Computed values

KTlS3 (No. 36) by PBEsol => V/N 25 A^3/atom
ordered Sn0.125Ge0.875 (No. 121) by PET-OMat-S (machine-learned potential) => V/N 20 A^3/atom
Ba2LaZrO6 (C2/m) by PBEsol => V/N 16 A^3/atom
WP (tungsten monophosphide) (No. 109) by TPSS => V/N 14 A^3/atom; vs expt.: WP (Pnma): volume = 14.39 Å³/atom (diffraction)
Be2Pb5S4Se3 (No. 160) by PET-OMat-S (machine-learned potential) (remark: doubtful: it relaxed to a cell whose proportions differ from the given one's by over 8%) => V/N 27 A^3/atom
BeCdZn2S4 (No. 160), -1.5% (0001) biaxial strain by MACE-MPA-0 (machine-learned potential) => V/N 20 A^3/atom
MgCdZnS3 (P63mc) by r2SCAN+rVV10 => V/N 22 A^3/atom
TaWRu4Pt2 (No. 139) by HSE06 => V/N 14 A^3/atom
KTiO3 (No. 12) by vdW-DF-cx => V/N 12 A^3/atom
SiCl3 (R-3) by r2SCAN+D3(BJ) => V/N 29 A^3/atom
LaBr2Cl (Cmcm) by SevenNet-l3i5 (machine-learned potential) (remark: doubtful: it relaxed to a cell whose proportions differ from the given one's by over 8%) => V/N 36 A^3/atom
BaRaZrSnO6 (No. 216) by HSE06 => V/N 15 A^3/atom